hexagonal Al2Cu3Sr (space group No. 191)
functional: PBEsol+D3(BJ)
volume per atom: 16.0 Å3/atom

CoAu2AgIn2 (space group R3m)
functional: PET-OMat-S (machine-learned potential)
volume per atom: 21.6 Å3/atom

trigonal Sn2BaTe3 (space group No. 164)
functional: PET-OMat-S (machine-learned potential)
volume per atom: 36.8 Å3/atom

monoclinic Ni5PtFe4 (space group No. 12)
functional: DFT-PBEsol
volume per atom: 11.3 Å3/atom

tetragonal OsRuLaSi2 (space group No. 119)
functional: hybrid DFT (HSE06)
volume per atom: 17.7 Å3/atom

orthorhombic NiYb2BaO5 (space group No. 71)
functional: PET-OMat-S (machine-learned potential)
volume per atom: 13.5 Å3/atom
observed: volume = 13.11 Å³/atom (diffraction)

χ-Co3W, (10-10) plane strained biaxially by +1.6%
functional: EAM (force field)
volume per atom: 12.3 Å3/atom
observed: unstrained Co3W (P63/mmc): volume = 11.69 Å³/atom (diffraction)

tetragonal Os4MnV5 (space group No. 123)
functional: MACE-MPA-0 (machine-learned potential)
volume per atom: 13.3 Å3/atom